DFT results

We ran r2SCAN on Au2AlO2 (R-3m) and found that its average volume per atom is 12.5 A^3/atom.

We ran r2SCAN on LiCuO (I4/mmm) and found that its average volume per atom is 11.2 A^3/atom. As measured, LiCuO (I4/mmm) has a volume of 11.50 Å³/atom (diffraction).

When In8SbAs7 (F-43m) is calculated with HSE06+D3, the average volume per atom is 28.1 A^3/atom.

We ran PBEsol on tetragonal VW8In (I4/mmm) and found that its average volume per atom is 16.3 A^3/atom.

When triclinic P2O3 (P-1) is calculated with HSE06+D3, the average volume per atom is 13.6 A^3/atom. Experimentally, P2O3 (P21/m) has a volume of 16.60 Å³/atom (diffraction).

We ran r2SCAN on tetragonal EuZr6WO16 (I-4m2) and found that its average volume per atom is 11.4 A^3/atom.

We ran rev-vdW-DF2 on trigonal PtGe2Te2I2Br2 (P-3m1) and found that its average volume per atom is 30.5 A^3/atom.

We ran r2SCAN on Mg4Ta6Mo6Ga2C9 (C2/m) and found that its average volume per atom is 13.6 A^3/atom.